Compound; Symmetry; System; experiment; Functional; Volume [Å³/atom]
CoFe6Ge; P4/mmm, tetragonal; -; -; DFT-PBEsol; 11.3
PdSi (palladium monosilicide); F-43m, cubic; -; PdSi (Pnma): volume 14.65 Å³/atom (diffraction); PET-OMat-S (machine-learned potential); 20.2
1T-Nb2CS2; -; P = 1 GPa; Nb2CS2 (P-3m1) at ambient pressure: volume 15.82 Å³/atom (diffraction); BEEF-vdW; 16.4
InSiTe3; P-31m, trigonal; (0001)-plane biaxial strain: +0.5%; -; vdW-DF2; 36.1